Relaxed structures from a DFT study of Sb on P's site in GaP (F-43m)

They can include metastable forms and reference structures, such as a clean host or a free molecule. Learned potentials proposed many of the starting structures, and made any amorphous part.

A periodic cell (Ga27P26Sb, charge +2), relaxed in DD-RSH-CAM:
54
Lattice="-8.178 0 8.178 0 8.178 8.178 -8.178 8.178 0" pbc="T T T"
Ga -2.734 5.462 2.733
Ga -0.116 2.914 2.843
Ga -5.324 8.08 2.853
P -4.091 4.068 4.084
P -6.821 6.782 4.108
P -9.539 9.504 4.093
Ga -2.724 2.752 5.45
Ga -5.443 5.462 5.442
Ga -10.901 5.461 5.452
Ga -0.007 5.465 5.461
Ga -8.155 8.185 5.468
Ga -5.445 10.901 5.471
P -6.84 4.112 6.783
P -9.544 6.82 6.808
P -4.085 6.798 6.811
P -12.261 9.504 6.812
P -6.804 9.534 6.822
P -9.534 12.244 6.819
Ga -0.124 8.082 8.045
Ga -5.332 2.913 8.055
Ga -8.176 5.489 8.176
Ga -2.711 5.466 8.166
Ga -10.886 8.185 8.197
Ga -5.445 8.177 8.173
Ga -8.171 10.897 8.182
Ga -2.743 10.901 8.174
Ga -5.455 13.621 8.185
P -9.569 4.112 9.513
P -12.245 6.783 9.531
P -6.812 6.817 9.541
Sb -14.994 9.505 9.538
P -9.531 9.534 9.548
P -4.095 9.534 9.534
P -6.813 12.249 9.54
P -12.231 12.29 9.566
P -9.554 14.961 9.552
Ga -5.448 5.489 10.904
Ga -8.181 8.176 10.907
Ga -2.738 8.187 10.884
Ga -10.883 10.9 10.908
Ga -5.454 10.899 10.899
Ga -8.167 13.621 10.898
P -9.543 6.798 12.268
P -12.232 9.546 12.299
P -6.819 9.533 12.257
P -14.965 12.29 12.3
P -9.54 12.269 12.268
P -12.257 14.998 12.273
Ga -10.9 8.182 13.631
Ga -5.468 8.186 13.612
Ga -8.178 10.901 13.608
P -9.569 9.552 14.961
P -12.261 12.269 14.991
P -14.979 14.959 14.974
